First-principles data

MACE-MPA-0 (machine-learned potential) gives rhombohedral Fe₂S₃O₁₂ (space group #148) (biaxially strained by +1% in the (0001) plane) a volume of 13.8 Å^3/atom. In experiments on unstrained Fe2S3O12 (R-3), the volume is 12.75 Å³/atom (diffraction).
DFT (PBE) predicts that hexagonal HfNbAlC (space group #187) (P-6m2 ordering, 0% unlike pairs) has a volume of 15.7 Å^3/atom.
r²SCAN+rVV10 gives tetragonal LaOBiTe₂ (space group #129) a volume of 29.0 Å^3/atom.
PET-OMat-S (machine-learned potential) gives trigonal Co₂NBr (space group #156) a volume of 14.2 Å^3/atom.
r²SCAN+D3(BJ) gives SrPbH4 (space group P4/nmm) a volume of 14.6 Å^3/atom.
PBE+D3(BJ) predicts that monoclinic ordered W₀.₂₅Mo₀.₇₅Te₂ (space group #6) has a volume of 24.4 Å^3/atom.
PET-OMat-S (machine-learned potential) predicts that monoclinic Cd₄N₆ICl (space group #5) (remark: doubtful: it relaxed to a cell whose proportions differ from the given one's by over 8%) has a volume of 16.2 Å^3/atom.
DFT (PBE) gives cubic lanthanum aluminum oxide (space group #221) (biaxially strained by +1.5% in the (111) plane) a volume of 11.4 Å^3/atom. Experiment gives unstrained LaAlO3 (Pm-3m) a volume of 11.08 Å³/atom (diffraction).
DFT-LDA predicts that PbHgS2 (space group R-3m) has a volume of 22.2 Å^3/atom.
DFT (PBEsol) gives tetragonal KSnO₃ (space group #99) a volume of 16.4 Å^3/atom.
DFT (PBE) gives pyrite-type SnO2 (space group Pa-3) a volume of 11.4 Å^3/atom. Experimentally, SnO2 (P42/mnm) has a volume of 11.91 Å³/atom (diffraction).
PET-OMat-S (machine-learned potential) gives rhombohedral PdHfO₃ (space group #148) a volume of 12.8 Å^3/atom.
DFT (r2SCAN) predicts that trigonal Al₆NP₃Sb₂ (space group #156) (at 4.5 GPa) has a volume of 20.3 Å^3/atom.
MACE-MPA-0 (machine-learned potential) predicts that monoclinic GaAl₅N₃P₃ (space group #8) (biaxially strained by +0.5% in the (001) plane) has a volume of 15.1 Å^3/atom.
DFT (PBEsol) gives Pb2HfTiO6 (space group I4mm) (at 5 GPa) a volume of 12.7 Å^3/atom.
GFN1-xTB (tight binding) gives rock-salt titanium monocarbide (space group #225) (at 2.5 GPa) a volume of 9.7 Å^3/atom. Experiment gives TiC (Fm-3m) at ambient pressure a volume of 10.13 Å³/atom (diffraction).
DFT (PBEsol) gives rhombohedral Ni₃SO₆ (space group #146) (remark: not the ground state) a volume of 9.0 Å^3/atom.
PET-OMAD-S (machine-learned potential) predicts that tetragonal Sn₂CGe (space group #115) (at 1.5 GPa) has a volume of 21.2 Å^3/atom.
EAM (force field) gives orthorhombic Co₃Ag₃Al₂ (space group #69) a volume of 14.8 Å^3/atom.
PET-MAD-S 1.6 (machine-learned potential) gives rhombohedral BaSrTi₂O₆ (BST50) (space group #160) (biaxially strained by -3% in the (0001) plane) a volume of 11.9 Å^3/atom.
DFT (PBEsol) gives NiTa2O6 (space group P-1) a volume of 12.2 Å^3/atom. In experiments on NiTa2O6 (P42/mnm), the volume is 11.33 Å³/atom (diffraction).
DFT (r2SCAN) gives monoclinic GeSi₃C₃Sn (space group #6) (-0.75% [001] uniaxial strain) a volume of 13.9 Å^3/atom.
DFT (PBEsol) predicts that MnFePtNi5 (space group Amm2) has a volume of 11.4 Å^3/atom.
MACE-MPA-0 (machine-learned potential) gives tetragonal MgNb₂O₆ (magnesium niobate) (space group #136) (biaxially strained by -1.5% in the (001) plane) a volume of 11.7 Å^3/atom. Experiment gives unstrained MgNb2O6 (Pbcn) a volume of 11.31 Å³/atom (diffraction).
DFT (PBE) gives Be (space group P63/mmc) a volume of 7.8 Å^3/atom. Experiment gives it a volume of 8.11 Å³/atom (diffraction).
DFT (r2SCAN) gives hexagonal Ta₂MoN₃ (space group #187) a volume of 10.6 Å^3/atom.
SevenNet-l3i5 (machine-learned potential) predicts that Ni8SiGe3 (space group P-6m2) has a volume of 11.6 Å^3/atom.
PET-OMat-S+D3(BJ) (machine-learned potential) predicts that tetragonal Sr₂BiAsO₆ (space group #87) (biaxially strained by -4.5% in the (001) plane) has a volume of 13.0 Å^3/atom.
DFT-LDA predicts that face-centered cubic magnesium metal has a volume of 21.7 Å^3/atom. In experiments on Mg (P63/mmc), the volume is 23.79 Å³/atom (diffraction).
DFT (PBEsol) gives monoclinic FeAl₂B₆ (space group #12) a volume of 8.1 Å^3/atom.
DFT (PBE) gives hexagonal Ti₂CS (space group #194) a volume of 12.5 Å^3/atom. As measured, it has a volume of 12.49 Å³/atom (diffraction).
DFT (PBEsol) predicts that rhombohedral ordered Sn₀.₁Si₀.₄Ge₀.₅ (space group #160) (biaxially strained by -1.5% in the (10-10) plane) has a volume of 22.1 Å^3/atom.